At the DFT (r2SCAN) level, Zn(NH₂)F (I4mm, #107) shows a volume of 11.6 Å³ per atom.
At the DFT (r2SCAN) level, Mg₂HgCdS₄ (I4̄2m, #121) shows a volume of 24.0 Å³ per atom.
According to vdW-DF-cx, Rb₄Ge₂Sb₂OS₇Br₂ (P1, #1) has a volume of 28.7 Å³ per atom.
According to r2SCAN+U, Gd₃Ti₄SbO₁₄ (P2₁, #4) has a volume of 12.1 Å³ per atom.
At the DFT (r2SCAN) level, LiNbTeSe (P6₃mc, #186) shows a volume of 20.6 Å³ per atom.
According to r2SCAN+rVV10, CsGaTe₂ (C2/m, #12) has a volume of 40.1 Å³ per atom. In experiments on CsGaTe2 (C2/c), the volume is 38.40 Å³/atom (diffraction).
At the hybrid DFT (HSE06) level, pyrite-type platinum diphosphide (Pa3̄, #205) shows a volume of 15.4 Å³ per atom. In the lab, it shows a volume of 15.40 Å³/atom (diffraction).
At the DFT (r2SCAN) level, Fe₂CoRu (Fm3̄m, #225) shows a volume of 12.4 Å³ per atom.
According to DFT (r2SCAN), BaReOs₃Si₄ (P2₁/m, #11) has a volume of 16.5 Å³ per atom.
According to optB86b-vdW, trifluorosulfonium tetrafluoroborate ((SF₃)(BF₄)) (Pnma, #62) has a volume of 12.9 Å³ per atom. Experiment gives it a volume of 13.77 Å³/atom (diffraction).
According to r2SCAN+rVV10, cobalt antimony sulfide (CoSbS) (P2₁3, #198) has a volume of 16.3 Å³ per atom. Experimentally, CoSbS (Pmn21) has a volume of 17.15 Å³/atom (diffraction).
According to DFT (r2SCAN), AlB2-type zirconium diboride has a volume of 10.3 Å³ per atom. In the lab, it shows a volume of 10.18 Å³/atom (diffraction).
At the DFT (r2SCAN) level, Mo₂Co (I4/mcm, #140) shows a volume of 13.9 Å³ per atom.
At the DFT (r2SCAN) level, Sc₂Zr₅B₁₂N (R3̄m, #166) shows a volume of 10.4 Å³ per atom.
According to DFT (r2SCAN), Ga₂GeO₅ (P2/m, #10) has a volume of 10.5 Å³ per atom.
At the DFT (r2SCAN) level, HfTa₄C₃ (R3̄m, #166) shows a volume of 13.5 Å³ per atom.
At the DFT (r2SCAN) level, TlSn2TeSe2 (Imm2) shows a volume of 30.0 Å³ per atom.
According to DFT (r2SCAN), La₂YGa₃O₉ (P3c1, #158) has a volume of 11.5 Å³ per atom.
According to r2SCAN+rVV10, CsRbCd₂MnTe₄ (Ima2, #46) has a volume of 36.0 Å³ per atom.
At the DFT (r2SCAN) level, Zn₂BiSb₃ (P4₁, #76) shows a volume of 32.2 Å³ per atom.
According to r2SCAN+U, Fe₂Pt₂O₇ (P1̄, #2) has a volume of 10.7 Å³ per atom.
At the r2SCAN+rVV10 level, AcMg2Bi2 (P-3m1) shows a volume of 32.0 Å³ per atom.
According to r2SCAN+U, Li3NbO4 (I-42m) has a volume of 11.3 Å³ per atom. When Li3NbO4 (C2/m) is measured, the volume is 9.48 Å³/atom (300 K, diffraction).
According to r2SCAN+rVV10, Pb₇Bi₄Te₁₃ (P1̄, #2) has a volume of 35.6 Å³ per atom.